formula & space group & system & method & remark & result & lab value \\
\hline
ScAgS$_{2}$ & No. 156 & - & SevenNet-0 (machine-learned potential) & - & volume 21.1 Å³/atom & - \\
In$_{3}$GaSe$_{2}$S$_{2}$ & No. 160 & +1% biaxial strain in the (0001) plane & HSE06+D3(BJ) & - & calculated band gap 1.28 eV & - \\
Ge$_{3}$Si & No. 115 & +3% uniaxial strain along [001], other dimensions held & PET-OMAD-S (machine-learned potential) & - & energy relative to the unstrained cell 6.506 meV/atom; uniaxial stress, positive in tension 3.164 GPa & - \\
K$_{3}$NaO$_{2}$ & No. 115 & - & GGA-PBEsol & - & formation energy -1.08 eV/atom & - \\
CsNa$_{2}$P & No. 59 & - & PBEsol+D3(BJ) & - & hole mass (harmonic mean over directions) 1.221 m_e; shear modulus (Hill average) 10.02 GPa; Young's modulus (Hill average) 25.69 GPa; Poisson's ratio (Hill average) 0.282; longitudinal speed of sound in a polycrystal 3.308 km/s & - \\
Cu2HgPbSe2Te2 & Fmm2 & - & PET-OMAD-S (machine-learned potential) & - & volume 27.6 Å³/atom & - \\
Hf$_{2}$GaO & No. 160 & on the lattice of Ti2GaO & r²SCAN & - & lowest optical phonon at the zone centre (negative if imaginary) 111.4 cm⁻¹ & - \\
CaRuAs & No. 187 & - & LDA (VWN) & doubtful & mean Fermi velocity 3.406 10⁵ m/s & - \\
CsMgSbBr6 & P312 & - & r2SCAN+D3(BJ) & - & static dielectric constant 8.9 & - \\
K3Cu3P2 & R-3m & at 4 GPa & HSE & - & lattice constant a 5.511 Å; lattice constant c 19.50 Å; density 3.594 g/cm³; mean distance to the nearest neighbour 2.614 Å; shortest distance from K to its first shell of neighbours 3.125 Å; longest distance from K to its first shell of neighbours 3.618 Å & K3Cu3P2 (R-3m) at ambient pressure: a = 5.72, c = 19.93 Å (diffraction) \\
HfSnO$_{4}$ & No. 88 & - & r²SCAN & - & volume 11.3 Å³/atom & - \\
TiGeSn2S4Se4 & P1 & - & r2SCAN+D3(BJ) & - & formation energy -0.63 eV/atom & - \\
Ga$_{4}$Te$_{3}$Se$_{3}$ & No. 1 & at 8 GPa & HSE & - & calculated smallest direct gap 1.680 eV & - \\
Ge$_{3}$S$_{5}$Se & No. 8 & - & r2SCAN+D3(BJ) & without LO-TO splitting & highest zone-center phonon 389 cm-1 & - \\
Ti2WNi & P4/mmm & - & GGA-PBEsol & - & lowest optical phonon at the zone centre (negative if imaginary) 149.3 cm⁻¹; resistivity from phonons at 300 K (in the basal plane) 22.10 μΩ cm; resistivity from phonons at 300 K (along c) 31.29 μΩ cm; electron-phonon coupling constant λ 0.495; electrons' mean free path at 300 K 3.985 nm & - \\
InAl$_{2}$NP$_{2}$ & No. 44 & +3% biaxial strain in the (001) plane & PET-OMat-S (machine-learned potential) & - & energy relative to the unstrained cell 12.21 meV/atom; mean in-plane stress, positive in tension 3.443 GPa & - \\
Ba$_{2}$Zn$_{4}$AlGaSn$_{2}$ & No. 38 & - & r²SCAN & - & density of states within about 0.4 eV of the Fermi level 0.328 states/eV per atom; highest zone-centre vibration of the computed cell 256.0 cm⁻¹; energy of mixing from BaZn2AlSn and BaZn2GaSn in the I4mm structure 0.974 meV/atom & - \\
Mg$_{2}$Zr$_{3}$O$_{8}$ & No. 12 & - & HSE & - & volume 12.9 Å³/atom & - \\
Sc3PdGa5 & P-62m & - & HSE & without LO-TO splitting & highest zone-center phonon 251 cm-1 & - \\
InTlBi$_{2}$ & No. 122 & - & WC & - & density of states within about 0.2 eV of the Fermi level 0.177 states/eV per atom & - \\
RuRh$_{3}$Sn$_{8}$ & No. 89 & - & TM & - & formation energy -0.52 eV/atom & - \\
CdSnAsSb & No. 160 & +4.5% uniaxial strain along [0001] & GGA-PBEsol & - & volume 31.8 Å³/atom & - \\
RaSrO$_{2}$ & No. 166 & - & r²SCAN & - & static dielectric constant 31.0 & - \\
Ga$_{2}$TeSe & No. 187 & +2.4% uniaxial strain along [11-20] & rVV10 & - & volume 28.8 Å³/atom & - \\